Calculated properties

K2BaMoWO8 (space group R3m) | HISS | cell volume per atom: 17.4 Å³/atom
tetragonal CdZn3O4 (space group P-4m2), +1% uniaxial strain along [001] | r²SCAN | cell volume per atom: 12.8 Å³/atom
monoclinic Hf2ZrTe3H6 (space group Cm) | HISS+SOC | cell volume per atom: 13.8 Å³/atom
tetragonal BaAgSi6 (space group P4/mmm) | HSE | cell volume per atom: 19.5 Å³/atom
tetragonal La3AlO (space group P4/mmm) | HSE | cell volume per atom: 25.0 Å³/atom
RbMgAgTe2 (space group I-4m2) | DFT-LDA | cell volume per atom: 29.4 Å³/atom
VCdBr4 (space group C2/m) | r2SCAN+D3(BJ) | cell volume per atom: 27.3 Å³/atom
trigonal Cd4Mg2STe5 (space group P3m1) | DFT-LDA | cell volume per atom: 31.6 Å³/atom
ω-molybdenum | GGA-PBEsol | cell volume per atom: 15.6 Å³/atom; vs measured: Mo (Im-3m): volume = 15.58 Å³/atom (diffraction)
cubic ScPt2In (space group Fm-3m) | AM05+SOC | cell volume per atom: 17.1 Å³/atom
tetragonal Cu2HgPbS4 (space group I-42m), at 3 GPa | r2SCAN+SOC | cell volume per atom: 21.2 Å³/atom
tetragonal CsCaP (space group P4/nmm), -1% biaxial strain in the (001) plane | BEEF-vdW | cell volume per atom: 35.5 Å³/atom